First-principles data

Compound; Space group; Case; Theory; Remark; Result; lab value
tetragonal Nb4N3; -; +1.5% strain along [110], no Poisson relaxation; PET-OMat-S (machine-learned potential); -; "strain energy 3.552 meV/atom; uniaxial normal stress (compression negative) 5.949 GPa"; -
FeCo2Sn; P4/mmm, #123; +1.6% (001) biaxial strain; DFT-r2SCAN; -; net spin moment 1.48 μ_B/atom; FeCo2Sn (Fm-3m): saturation moment per atom 1.295 μB (film, 5 K, magnetometry)
Fe6NO; R-3, #148; -; DFT-HSE06; -; net spin moment 2.43 μ_B/atom; -
K2Li2HfS4; C2/m, #12; -; HISS; -; volume per atom 21.3 Å3/atom; -
Ba2Pt3CuSn4; P-4m2, #115; uniaxial strain ε = +1.5% along [001]; DFT-HSE06; -; theoretical band gap 0.00 eV; -
Ta3Co3Cu4; P3m1, #156; -; DFT (LDA); -; net spin moment 0.44 μ_B/atom; -
PtAlNi; P3m1; -; DFT-r2SCAN; -; "mass density 11.66 g/cm^3; mean nearest-neighbour distance 2.487 Å; cell parameter a 2.761 Å; c-axis lattice parameter 12.11 Å; mean distance d_avg of the 12 nearest atoms from the Al site 2.617 Å"; -
ScTi3Bi2P2; P-6m2, #187; P3m1 ordering, 28% unlike pairs; PET-OMAD-S (machine-learned potential); -; θD from elastic constants 318.8 K; -
PdCuAsO; P4/nmm, #129; -; PBEsol+DMFT; -; "largest long-lived d-shell local moment in the paramagnetic state 0.392 Bohr magnetons; largest instantaneous d-shell moment m_inst 0.862 Bohr magnetons; quasiparticle mass enhancement factor m*/mb 1.773"; -
Au2Cu; Cmcm; +2% biaxial strain in the (001) plane, other dimensions held; DFT-r2SCAN; -; "mean nearest-neighbour distance 2.732 Å; min. Au–1NN distance 2.724 Å; longest Au bond length in the first coordination shell 3.059 Å"; -
Nb2Ga3Si; Fddd; -; SevenNet-0 (machine-learned potential); -; volume per atom 16.1 Å3/atom; -
VCoGe; I4mm; -; DFT (LDA); -; volume per atom 11.8 Å3/atom; -
Ta2W6NbMo; Amm2; -; DFT-r2SCAN; -; DOS within ~0.2 eV of EF 0.420 states/eV per atom; -
FeAlSn; I4mm, #107; constrained to the FeAlGe lattice; DFT-PBEsol; -; net spin moment 0.27 μ_B/atom; -
C2H12Tl2N2; P21/c, #14; -; r²SCAN+D3(BJ); doubtful; me* 1.19 m_0; -
W3MoN4; Cm, #8; -; DFT-PBEsol; -; theoretical band gap 0.00 eV; -
γ-zirconium monohydride; -; +0.8% (001) biaxial strain; DFT-PBEsol; -; volume per atom 12.8 Å3/atom; unstrained ZrH (P42/mmc): volume 13.01 Å³/atom (diffraction)
MnCo2Pt9; P4/mmm, #123; -; DFT-HSE06; -; theoretical band gap 0.00 eV; -
ZrSnTe4; Cmc21; +2.25% uniaxial strain along [010]; HSE06+D3; -; volume per atom 32.5 Å3/atom; -
C26H12Se8; P-1, #2; constrained to the C26H12S8 lattice; rVV10; -; "mean nearest-neighbour distance 1.317 Å; mean distance d_avg of the 2 nearest atoms from the Se site 1.898 Å"; -
C18H16S2; P21/c, #14; pressure: 4.5 GPa; rVV10; without LO-TO splitting; top zone-centre optical mode 3182 cm-1; -
RbKBa2Sb2; P-6m2; -; DFT-r2SCAN; -; formation energy per atom -1.01 eV/atom; -
Ti2RuNiP2; I-42d; -; DFT-HSE06; -; theoretical band gap 1.01 eV; -
C3H9ISn; P21/m, #11; -; DD-r²SCANH; -; theoretical minimum direct energy gap 6.803 eV; -
Pt5Sn2; P4/mmm; -; PET-OMat-S (machine-learned potential); without LO-TO splitting; top zone-centre optical mode 196 cm-1; -
PbLaZnNbO6; R3, #146; -; DFT-HSE06; -; theoretical minimum direct energy gap 4.403 eV; -
Ag3NbSe3Te; R3m, #160; -; DFT-HSE06; -; "theoretical minimum direct energy gap 2.484 eV; median ħω of optical transitions 5.252 eV"; -
NbRu4Ge3; Pmmm; -; AM05; -; theoretical band gap 0.00 eV; -
C7H11NO4; P21, #4; pressure: 4 GPa; DFT (LDA); -; hole conductivity effective mass (directional harmonic mean) 2.111 m_0; -
UWN4; P4/mmm, #123; +1.5% equibiaxial strain in (001), other strain components zero; HSE12; -; "DOS within ~0.2 eV of EF 0.092 states/eV per atom; strain energy 12.37 meV/atom; half-trace of the in-plane stress tensor (compression negative) 12.06 GPa"; -
Sn4H8N2S2; C2/c; -; r²SCAN+rVV10+SOC; -; volume per atom 16.3 Å3/atom; -
BaAu5; P6/mmm; -; DFT-PBEsol; doubtful; DOS within ~0.2 eV of EF 0.442 states/eV per atom; -